DFT results

compound & space group & case & theory & remark & result & measured \\
\hline
ferroelectric LiNbO$_{3}$ & - & -2% uniaxial strain parallel to [11$\bar{2}$0] & PBEsol & - & unit-cell parameter a 5.126 Å; c 13.88 Å; D$_{calc}$ 4.723 g/cm3; nearest-neighbor distance averaged over all atoms 1.905 Å; shortest Nb nearest-neighbour distance 1.869 Å; largest Nb–ligand distance in the first coordination shell 2.146 Å & unstrained LiNbO3 (trigonal, R3c): a = 5.148 Å (single crystal), density = 4.644 g/cm³ (293 K) \\
Mg1 S1 Se2 Zn2 & P$\bar{3}$m1 & - & r2SCANh & - & theoretical minimum direct band gap 1.815 eV & - \\
Ge1 Hf1 N8 Si3 Sn1 & Pm & P = 1.5 GPa & PBE & - & unit-cell parameter a 7.965 Å; lattice constant b 3.108 Å; c 8.022 Å; D$_{calc}$ 5.274 g/cm3; nearest-neighbor distance averaged over all atoms 1.805 Å; shortest N nearest-neighbour distance 1.692 Å & - \\
Al2 As3 Cr6 Ga1 Mg1 & P$\bar{6}$m2 & - & PBE & - & atomic volume 14.1 A^3/atom & - \\
C4 Si3 Ta1 & P3m1 & - & PET-OMat-S (machine-learned potential) & without LO-TO splitting & highest-frequency Γ mode without LO–TO splitting 816 cm⁻¹ & - \\
As4 Ga1 In2 Sb1 & I$\bar{4}$ & - & PBE+D3(BJ) & - & N(E) within ~0.2 eV of E$_{F}$ 0.260 states/eV per atom & - \\
Ga1 Nb1 O7 Sr3 & I4mm & under biaxial strain of +1% in the (001) plane & MACE-MPA-0 (machine-learned potential) & - & atomic volume 14.3 A^3/atom & - \\
ordered MgTe$_{0.5}$S$_{0.5}$ & P$\bar{4}$m2 & - & LDA & - & theoretical bandgap energy 1.49 eV & - \\
N2 Nb1 Ru1 & I4$_{1}$/amd & using the TiNbN$_{2}$ cell parameters & r²SCAN & - & N(E) within ~0.2 eV of E$_{F}$ 0.636 states/eV per atom & - \\
Al2 Pt1 & I4/mmm & under biaxial strain of -3% in the (001) plane & EAM (force field) & doubtful: it relaxed to a cell whose proportions differ from the given one's by over 8% & energy difference ΔE with respect to the unstrained lattice 9.901 meV per atom; average in-plane normal stress (+ tensile, − compressive) -3.002 GPa & - \\
HfZrO4 & Pc & - & LDA & - & theoretical minimum direct band gap 4.198 eV & - \\
Al1 Ga1 In4 Sb6 & P3m1 & - & r²SCAN & - & K$_{0}$ 46 GPa & - \\
Bi2 Si1 Zn1 & I$\bar{4}$2d & - & PBE+D3(BJ) & doubtful & N(E) within ~0.2 eV of E$_{F}$ 0.043 states/eV per atom & - \\
B2 Mg1 O6 Zr1 & R$\bar{3}$ & - & LDA & doubtful & m$_{e}$* 2.48 m_e & - \\
Cs2 F6 Sn1 & Fm$\bar{3}$m & - & PBEsol & - & theoretical minimum direct band gap 5.775 eV & - \\
In1 N3 Sc1 Y1 & C2/m & C2/m configuration, 71% heteroatomic pairs & r²SCAN & - & D$_{calc}$ 6.187 g/cm3; nearest-neighbor distance averaged over all atoms 2.293 Å; unit-cell parameter a 10.44 Å; lattice constant b 4.723 Å; c 6.680 Å; interaxial angle β in the conventional cell 108.6 degrees & - \\
Ba1 Mo1 O8 P2 & P$\bar{3}$m1 & - & PET-OMat-S (machine-learned potential) & - & lowest zone-center optical phonon frequency (negative if imaginary) -47.63 cm⁻¹ & - \\
C2 Ta1 V1 & P4/mmm & using the TaNbC$_{2}$ cell parameters & PET-OMat-S (machine-learned potential) & - & K$_{0}$ 202 GPa & - \\
delta-WN & P$\bar{6}$m2 & - & r²SCAN & doubtful: the k-mesh, or the interpolation on it, may be too coarse & N(E) within ~0.2 eV of E$_{F}$ 0.493 states/eV per atom & - \\
1T-HfS$_{2}$ & - & under biaxial strain of +1.5% in the (0001) plane & HSE06@PBE & - & theoretical minimum direct band gap 2.833 eV & - \\
C15 ZrCo2 & Fd-3m & spins ferromagnetic & rSCAN & doubtful: it includes the strain energy of another functional's geometry & heat of formation -0.24 eV per atom & ZrCo2 (Fd-3m): formation enthalpy = -107 kJ/mol (298 K, direct synthesis calorimetry) \\
Al5 Mo1 & P6$_{3}$22 & -1% uniaxial strain parallel to [0001] & r²SCAN & - & N(E) within ~0.4 eV of E$_{F}$ 0.182 states/eV per atom; energy difference ΔE with respect to the unstrained lattice 1.291 meV per atom; σ$_{uniaxial}$ (tensile > 0) -2.833 GPa & - \\
Br1 Cu2 N2 Nb1 & P$\bar{6}$m2 & +4.5% equibiaxial strain in (10$\bar{1}$0), other strain components zero & LDA & - & N(E) within ~0.2 eV of E$_{F}$ 0.705 states/eV per atom; energy difference ΔE with respect to the unstrained lattice 50.12 meV per atom; average in-plane normal stress (+ tensile, − compressive) 12.41 GPa & - \\
wurtzite GaN & P6$_{3}$mc & under biaxial strain of +1.6% in the (10$\bar{1}$0) plane & GFN1-xTB (tight binding) & - & energy difference ΔE with respect to the unstrained lattice 4.025 meV per atom; average in-plane normal stress (+ tensile, − compressive) 3.041 GPa & - \\